Simulation summary

r2SCAN+rVV10 predicts that LaB3O6 [C2/c] (remark: without LO-TO splitting) has a highest zone-center phonon of 1431 cm-1.
HSE06 predicts that PbGa2Sb2O7 [R32] has a computed least direct gap of 4.44 eV and a computed band gap with spin-orbit coupling of 3.59 eV.
r2SCAN+rVV10 predicts that ThSiTe [Cmmm] has a volume of 30 Å³/atom.
DD-r2SCANH with spin-orbit coupling predicts that the sodium lithium niobium selenide NaLi$_{2}$NbSe$_{4}$ [P$\bar{1}$] has a computed band gap of 2.3 eV.
r2SCAN predicts that intermetallic IrHg$_{4}$ [Im$\bar{3}$m] has a magnetic moment of 0.0 μB/atom.
In the lab, PbBiO2Cl (Cmcm) shows a density of 8.16 g/cm³ (perite). r2SCAN gives PbBiO$_{2}$Cl [Cmcm] a density of 8.13 g/cm³, an energy above competing phases of -65 meV/atom and a cohesive energy of 3.85 eV/atom.
r2SCAN predicts that ZnMoO$_{4}$·H$_{2}$O [P$\bar{1}$] has a magnetic moment of 0.0 μB/atom.
r2SCAN, of the electrons alone, at long wavelengths gives brannerite-type MgV$_{2}$O$_{6}$ a refractive index of 2.160 and a birefringence of 0.375.
r2SCAN predicts that NaWSbO$_{6}$ [R3] has a highest vibration at Γ, without the longitudinal shift of 971 cm⁻¹, a strongest Raman line between 120 and 400 cm⁻¹ of 208 cm⁻¹, a scattering efficiency of the strongest Raman line between 120 and 400 cm⁻¹ of 560.3 10⁻⁹ per cm and steradian, a scattering efficiency of all the Raman lines between 120 and 400 cm⁻¹, longitudinal ones aside of 592.3 10⁻⁹ per cm and steradian and a share of the strongest Raman line between 120 and 400 cm⁻¹ in the spectrum's area of 76 %.
PET-OMAD predicts that PdP2 [C2/c] has a rise of pressure for each kelvin at fixed volume and 300 K by a learned potential of 1.85 MPa/K.
PBE gives Pd2SbI2 [R3m] a volume of 29 Å³/atom.
r2SCAN gives the lithium magnesium indium sulfide LiMg$_{2}$InS$_{4}$ [P2/m] an electron effective mass of 0.29 m_e.
Experiment gives Cu2S (P43212) a volume of 15.02 Å³/atom (diffraction). r2SCAN gives the copper sulfide Cu$_{2}$S [P4$_{3}$2$_{1}$2] a volume of 15 Å³/atom.
phonons alone in r2SCAN, at 300 K predicts that the magnesium nickel palladium antimonide Mg$_{2}$NiPdSb$_{2}$ [R3m] has a mean free path of electrons at 300 K in r2SCAN of 11.1 nm.
r2SCAN predicts that Y2Al [Pnma] has a width of the hyperbolic range of photon energy of 0.00 eV, a chroma C* of 5, a lightness L* of 78, a redness a* of -1, a yellowness b* of 5 and a least plasma energy over polarisations of 2.07 eV.
r2SCAN+rVV10 predicts that Ge$_{2}$Sb$_{2}$Te [R$\bar{3}$m] has a density of 6.79 g/cm³, a cohesive energy of 3.12 eV/atom and a states at Fermi level of 0.476 per eV per atom.
r2SCAN gives the niobium sulfide NbS [P$\bar{6}$m2] a resistivity at 300 K of 19 μΩ cm.
G0W0 from r2SCAN gives InNbO4 [P2/c] (start: r²SCAN) a least direct gap by G0W0 from r2SCAN of 5.15 eV and an excess of the least direct gap over the band gap by G0W0 from r2SCAN of 0.11 eV.
r2SCAN gives ZrSiS [P4/nmm] a logarithmic mean energy of the phonons that couple of 29.9 meV and a product of λ and the phonons' mean square energy in r2SCAN of 120 meV².
r2SCAN predicts that intermetallic BaPbSn$_{2}$ [P4/mmm] has a volume of 32 Å³/atom.
r2SCAN gives intermetallic RaPd$_{2}$Hg$_{2}$ [I4/mmm] a volume of 25 Å³/atom.
As measured, Ba2ScSbO6 (tetragonal) has a density of 6.54 g/cm³. r2SCAN+rVV10 predicts that double perovskite Ba$_{2}$ScSbO$_{6}$ has a density of 6.49 g/cm³, an energy above competing phases of -150 meV/atom and a cohesive energy of 5.90 eV/atom.
r2SCAN+rVV10 gives SrS$_{4}$O$_{13}$ [C2/c] a density of 2.70 g/cm³, an energy above competing phases of 28 meV/atom and a cohesive energy of 4.47 eV/atom.
HSE06 gives the lithium radium chloride LiRaCl$_{3}$ [P4/mbm] a computed band gap of 6.0 eV.
Experimentally, NaAsS2 (P21/c) has a volume of 23.13 Å³/atom (diffraction). r2SCAN+rVV10 gives NaAsS$_{2}$ [Pm] a volume of 22 Å³/atom.
r2SCAN predicts that NaPbSCl [P4/mmm] has a density of 4.85 g/cm³, an energy above competing phases of 91 meV/atom and a cohesive energy of 3.33 eV/atom.
r2SCAN gives delta-TaN [Fm$\bar{3}$m] a width of the clear window above the lowest plasmon of 0.00 eV, a width of the hyperbolic range of photon energy of 0.00 eV, a lightness L* of 96 and a least plasma energy over polarisations of 10.99 eV.
r2SCAN+rVV10 predicts that RbAg$_{2}$PS$_{4}$ [I$\bar{4}$2m] has a magnetic moment of 0.0 μB/atom.
HSE06+D3 gives the potassium zinc antimonide KZnSb [Pnma] a computed band gap of 1.0 eV.
Boltzmann equation in r2SCAN predicts that α-Rh$_{2}$O$_{3}$ has a mean lattice thermal conductivity at 300 K by the Boltzmann equation in r2SCAN of 66.58 W/(m K) and a lattice thermal conductivity in r2SCAN at 300 K in grains of 20 nm of 11.0 W/(m K).
PBEsol predicts that intermetallic LiRhPtAl [F$\bar{4}$3m] has a phonon-limited resistivity at 300 K along the best direction of 2.90 μΩ cm, a ratio of the highest to the lowest resistivity by direction of 1.00, a phonon-limited resistivity at 77 K by Ziman's formula of 0.41 μΩ cm, a rise of the phonon-limited resistivity with temperature at 300 K of 0.38 % per K, a Drude lifetime of the electrons at 300 K of 38.4 fs and a plasma energy in PBEsol of 6.63 eV.
PBE gives ScMgPtGa [F-43m] a magnetic moment of 0.0 μB/atom.